Calculated properties

CF4 phase II, under an applied pressure of 4 GPa
functional: r2SCAN+D3(BJ)
V/N: 10.1 Å³ per atom
experimental value: CF4 (C2/c) at ambient pressure: volume 13.32 Å³/atom (diffraction)